Q: What does DFT (PBEsol) give for D019 ZrNi3 in P63/mmc?
A: The formation energy per atom is -0.49 eV/atom.

Task: estimate the HSE06 with spin-orbit coupling where it matters, at 300 K result for Cu2Ga2Te3S in C2.
Answer: m*_DOS,h (HSE06) 0.55 m_0

Task: estimate the r2SCAN meta-GGA result for HoAu3 in Pmmn.
Answer: bulk modulus B 118 GPa

Task: estimate the r2SCAN meta-GGA result for Zr8Ti8Sb8O in Cm (no spin).
Answer: calculated E_g 0.00 eV

Q: What does r2SCAN meta-GGA give for the (101) surface of CeRuAl in Pnma?
A: The E_vac − E_F is 3.23 eV.

Task: estimate the r2SCAN meta-GGA result for Y2ZnCo2(CN)12 in P1 (no spin).
Answer: cell volume per atom 22.1 Å3/atom

Task: estimate the the study of a defect (r²SCAN, against HSE06's band edges) result for Pt on Cu's site in Cu2ZnSiTeSe3 in Cm.
Answer: defect formation enthalpy at mid-gap E_F under the growth conditions most favourable to the defect 2.57 eV

Q: What does r2SCAN meta-GGA give for CaLu2S4 in Pnma?
A: The magnetic moment is 0.00 μB/atom.

Task: estimate the HSE06 hybrid DFT result for CuIn31O32 in I4mm.
Answer: calculated E_g 1.36 eV

Q: What does r2SCAN meta-GGA give for Bi2Ge3O9 in P63/m?
A: The cell volume per atom is 15.0 Å3/atom.
Experimentally, Bi2Ge3O9 (P63/m) has a volume of 14.86 Å³/atom (diffraction).

Task: estimate the r2SCAN meta-GGA result for the (010) surface of CuMgVO4 in Cmcm.
Answer: ionization energy 5.86 eV

Task: estimate the r2SCAN meta-GGA result for interstitial F in ZrMoN in P4/nmm.
Answer: change in total magnetic moment of the cell on adding one F atom 0.00 μB

Task: estimate the r2SCAN meta-GGA result for Pr3Ni6Ga2 in Im-3m.
Answer: density ρ 8.20 g/cm^3, signed distance to the hull of all other phases (positive above) 26 meV per atom and DOS at E_F 0.65 per eV per atom

Q: What does the study of a defect (r²SCAN, against HSE06's band edges) give for the Fe interstitial in In3GaO6 in Ia-3?
A: The defect formation enthalpy at mid-gap E_F under the growth conditions most favourable to the defect is -0.30 eV and the energy to form the interstitial from its elemental reservoir at a mid-gap Fermi level is -0.30 eV.

Task: estimate the r²SCANh result for Ti15SnO32 in P-4m2.
Answer: magnetic moment 0.00 μB/atom

Task: estimate the r2SCAN meta-GGA result for TlNd3Te2 in C2/m.
Answer: density ρ 7.58 g/cm^3, signed distance to the hull of all other phases (positive above) 5 meV per atom and DOS at E_F 0.25 per eV per atom

Q: What does r2SCAN meta-GGA give for Y5Ga3 in C2/c (no spin)?
A: The density ρ is 5.17 g/cm^3, the atomization energy per atom is 4.24 eV/atom and the DOS at E_F is 0.65 per eV per atom.

Task: estimate the r2SCAN meta-GGA result for VNi5Cu2 in I4/mmm.
Answer: density ρ 9.01 g/cm^3, signed distance to the hull of all other phases (positive above) 21 meV per atom, atomization energy per atom 4.54 eV/atom and DOS at E_F 0.53 per eV per atom

Task: estimate the r2SCAN meta-GGA result for Ta4Nb3W in P4/mmm.
Answer: bulk modulus B 202 GPa

Task: estimate the r2SCAN meta-GGA result for Ag2HgF5 in C2/c.
Answer: elongation of the Wulff shape 1.11, flatness of the crystal's equilibrium form 1.43, fraction of the Wulff shape covered by the predominant {hkl} family 50 %, Wulff-shape surface energy Σγ_hkl A_hkl/ΣA_hkl 0.307 J/m^2, formation energy of a 5-nanometer particle -1.330 eV/atom and ECS sphericity 0.87

Task: estimate the r²SCAN+rVV10 result for Ca2PbO4 in Pbam.
Answer: formation energy per atom -2.43 eV/atom

Task: estimate the an optimally tuned hybrid (PBE-based, with a spin-orbit correction) result for orthorhombic perovskite LaGaO3.
Answer: calculated difference between the minimum direct gap and the fundamental gap with the optimally tuned hybrid functional 0.09 eV

Q: What does r2SCAN meta-GGA give for NaZr2S4 in R-3m?
A: The formation energy per atom is -1.78 eV/atom.

Q: What does vdW-DF3-opt2 give for the (0001) surface of Sn4SbTe7 in P-3m1?
A: The E_surf is 0.22 J/m^2.

Q: What does derived from HSE06+D3, and from the study of doping limits (r²SCAN, against HSE06's band edges) give for CuAlTe2 in I-42d?
A: The energy span from the hole-doping limit to the electron-doping limit is 1.26 eV.

Task: estimate the r2SCAN meta-GGA result for a neutral N vacancy in La2AlN3 in C2/c.
Answer: total magnetic moment change ΔM upon vacancy formation 1 μB

Task: estimate the DD-RSH-CAM with spin-orbit coupling result for Sr2ScGaO5 in Ima2.
Answer: calculated E_g 6.00 eV

Q: What does r²SCAN+D4 give for HfTe5 in Cmcm?
A: The modulus of elasticity in shear is 12 GPa and the elastic modulus is 30 GPa.

Task: estimate the r²SCAN+rVV10 result for Sn3Ge8VTe12 in Cm (remark: the magnetic order is undecided).
Answer: magnetic moment 0.12 μB/atom

Q: What does r2SCAN meta-GGA give for In2SnTe(110) in I-42d (remark: on (110), next to In and Sn)?
A: The ΔE‡_diss from H2(g) (r²SCAN) is 1.239 eV, the E_ads(dissociated H2, adjacent fragments, r2SCAN) is 0.27 eV and the r2SCAN transition-state energy for H2 dissociation is 1.24 eV.

Q: What does r2SCAN meta-GGA give for NaLi2In6(112) in Immm?
A: The E_surf is 0.51 J/m^2.

Q: What does r2SCAN meta-GGA give for TaMn3 in Fm-3m?
A: The magnetic moment is 0.30 μB/atom.